Simulation summary

## tetragonal W5GeSi9 (space group I4mm), Ti_W center (site 3 of 5), 20% Ti doping
v2-sregTM results
density of states within about 0.4 eV of the Fermi level: 0.213 states/eV per atom

## tetragonal CdGa2O4 (cadmium gallium oxide) (space group P-42m), neutral Vac_Cd center, supercell of 28 atoms
WC results
net spin moment of the cell: 2 μB
largest spin moment on one atom: 0.391 μB

## rhombohedral KLi2As (space group R-3m), Se_As center, 1 of 16 replaced
r2SCAN+D3(BJ)-ATM results
remark: doubtful
substitution energy: -0.49 eV

## Pb3Hf2SnO9 (space group P3m1), neutral Hf vacancy (site 2 of 2), 30-atom cell, from the pure elements
PET-OMat-S (machine-learned potential) results
defect formation energy: 15.55 eV

## PbSnTe2, (11-20)-oriented slab, thickness ≈ 9 Å, indexed as {110} in the underlying cubic cell, Se substituted for the outermost Te
HISS results
ionization energy: 4.96 eV

## rhombohedral Sr3Pd7Al2 (space group R-3m)
r2SCAN+SOC results
energy of formation: -0.78 eV/atom

## orthorhombic ScInGa2O6 (space group Imm2)
GGA-PBEsol results
volume: 11.3 Å³/atom

## rhombohedral ZrTe2 (zirconium(IV) telluride) (space group R-3m), 2D slab, 2 ML
HSEsol+SOC results
remark: doubtful
work function: 4.95 eV

## LaZr4Se8 (space group R-3m), Te substituting for Se (3-fold site), 1 in 16
vdW-DF-cx results
remark: doubtful: it includes the strain energy of another functional's geometry
substitution energy: 0.79 eV

## CrMnAl2 (space group P4mm), (110) surface, 6.1 Å film
optB86b-vdW results
density of states within about 0.2 eV of the Fermi level: 0.366 states/eV per atom

## orthorhombic FePd6Au5 (space group Cmmm), (010)-oriented surface, 6.0 Å slab
GGA-PBEsol results
remark: doubtful
density of states within about 0.2 eV of the Fermi level: 0.692 states/eV per atom

## monoclinic HfTiTe4 (space group P2/m), Lu_Hf center, 1 of 4 replaced
HSEsol results
density of states within about 0.4 eV of the Fermi level: 0.169 states/eV per atom

## hexagonal ScSH (space group P-6m2), (11-20)-oriented surface, 5.2 Å slab
HSE results
ionization energy: 5.26 eV

## fcc vanadium dihydride, Sn_V center, 1 of 16 replaced
GGA-PBEsol results
density of states within about 0.4 eV of the Fermi level: 0.538 states/eV per atom
spin polarisation near the Fermi level: 4.79 %
net spin moment of the cell: 3.529 μB

## hexagonal CaC6 (space group P63/mmc), neutral Vac_C center, 42-site supercell, μ_Ca at the Ca-rich limit
SCAN+rVV10 results
remark: doubtful: it includes the strain energy of another functional's geometry
defect formation energy: 3.77 eV

## orthorhombic CuTa2O6 (copper(II) tantalate) (space group Immm)
LC-ωPBE results
remark: doubtful
calculated widest gap near the Fermi level: 8.043 eV
observed: CuTa2O6 (phase not stated): band gap = 2.4 eV (approximate)

## Cd4SnS4Se (space group R3m), neutral Cd vacancy (site 1 of 4), 30-atom cell, from the pure elements
GGA-PBEsol results
remark: doubtful: it relaxed to a cell whose proportions differ from the given one's by over 8%
defect formation energy: 1.02 eV

## trigonal Hf2NbIr9 (space group P-3m1)
GGA-PBEsol results
volume: 14.9 Å³/atom

## tetragonal ScPd5S (space group P4/mmm), neutral Sc_i center, pure-element reservoirs, 28-atom supercell
rev-vdW-DF2 results
remark: doubtful: it includes the strain energy of another functional's geometry
defect formation energy: -0.52 eV

## t-lanthanum orthovanadate
PBEsol+U results
calculated band gap: 3.07 eV
observed: LaVO4 (monoclinic monazite, P21/c): band gap = 3.5 eV (powder)

## VRu2Zn (space group P4/mmm)
r²SCAN results
density of states within about 0.4 eV of the Fermi level: 0.654 states/eV per atom

## trigonal ScAl2Si2 (space group P-3m1), (0001)-oriented surface, 6.2 Å slab
MS2 results
work function: 4.13 eV

## chalcopyrite copper indium ditelluride, W_In center, 25% W doping
DD-PBE0 results
remark: doubtful: the moment doesn't fit the electron count, so bands are partly filled on this k-mesh
calculated gap between filled and empty levels: 0.000 eV
net spin moment of the cell: 1.25 μB
largest spin moment on one atom: 0.906 μB

## monoclinic Sr2Bi2O2Te3 (space group C2/m), neutral He_i center, supercell of 27 atoms
evGW@r2SCAN results
calculated widest gap near the Fermi level: 1.615 eV
calculated gap between filled and empty levels: 1.615 eV

## orthorhombic Sr6SiGeO2 (space group Pmn21)
r²SCAN results
volume: 25.8 Å³/atom

## trigonal K2PbSnAs2 (space group P3m1), neutral As_Sn center, supercell of 24 atoms
HSE results
calculated gap between filled and empty levels: 0.000 eV

## rhombohedral Pt2NiAg (space group R-3m), (11-20)-oriented surface, 8.2 Å slab
r²SCAN results
surface energy: 1.88 J/m2

## trigonal La2Al2Pb3Ge (space group P3m1)
LDA results
remark: doubtful: this method may have relaxed the cell to another structure than the given one
volume: 26.6 Å³/atom

## Ga4Se3S (space group Cm)
rev-vdW-DF2 results
energy of formation: -0.60 eV/atom

## rhombohedral LaFe2Si (space group R3m), (11-20)-oriented surface, 5.9 Å slab
HSE results
density of states within about 0.2 eV of the Fermi level: 0.476 states/eV per atom
spin polarisation near the Fermi level: -12.48 %
largest spin moment on one atom: 2.850 μB

## rhombohedral Mg4Pt2Ag (space group R-3m), neutral Ag_i center, supercell of 28 atoms
r²SCAN results
density of states within about 0.4 eV of the Fermi level: 0.322 states/eV per atom

## cubic ZnCuAl4O8 (space group F-43m)
GGA-PBEsol results
volume: 9.5 Å³/atom